First-principles data

- K2CdBr2Cl2 in No. 12: LDA B_0 22 GPa
- BaPtZn2Ge in No. 107: PBEsol B_0 76 GPa
- CaCu2O3 in Cmmm: MACE-MPA-0 (machine-learned potential) B_0 102 GPa
- ordered CsSi0.5Ge0.5H3 in No. 6: MACE-MPA-0+D3(BJ) (machine-learned potential) (remark: doubtful: it relaxed to a cell whose proportions differ from the given one's by over 8%) B_0 14 GPa
- ordered MnGeS0.5Te1.5 in No. 160: MACE-MPA-0 (machine-learned potential) (remark: not the ground state) B_0 47 GPa
- Ba4Au in No. 221: SevenNet-0 (machine-learned potential) B_0 21 GPa
- BaAuIn3 in No. 107: PET-MAD-S 1.6 (machine-learned potential) B_0 52 GPa
- Cd3In2GaAs3S3 in No. 8: MACE-MPA-0 (machine-learned potential) B_0 54 GPa
- BiSbSe2Te in No. 8: PET-OMAD-S+D3(BJ) (machine-learned potential) B_0 48 GPa [observed: BiSbSe2Te (alloy, R-3m): bulk modulus 46.5 GPa (high-pressure X-ray diffraction)]
- Sc3Cu2Sn3 in P-62m: PBEsol B_0 77 GPa
- TaVCN in No. 186: PBEsol B_0 311 GPa
- Ti3MoSi2 in No. 65: PBEsol B_0 168 GPa
- MoTa3Nb2C3 in No. 156: PET-OMat-S (machine-learned potential) B_0 232 GPa
- V2W in No. 139: PET-OMat-S (machine-learned potential) B_0 206 GPa
- Hg4S3Se in Pmn21: Stillinger-Weber (force field) B_0 64 GPa
- AlAsO4 in No. 216: PET-MAD-S 1.6 (machine-learned potential) B_0 115 GPa [observed: AlAsO4 (trigonal, P3121): bulk modulus 36 GPa]
- CaZrSe2 in No. 194: SevenNet-l3i5 (machine-learned potential) B_0 75 GPa
- AlNb2MoW2 in No. 12: r2SCAN B_0 221 GPa
- Rb2ZnO2 in No. 139: SevenNet-0 (machine-learned potential) B_0 21 GPa
- Ta2CdC in No. 194: PET-MAD-S 1.6 (machine-learned potential) B_0 177 GPa
- Ru5PdSi4 in No. 123: PBEsol B_0 265 GPa
- ScYPt2 in P4/mmm: PET-MAD-S 1.6 (machine-learned potential) B_0 106 GPa
- ZrPd2Zn in No. 139: MACE-MPA-0 (machine-learned potential) B_0 140 GPa
- VZnAl2 in I-4m2: PET-OMat-S (machine-learned potential) B_0 113 GPa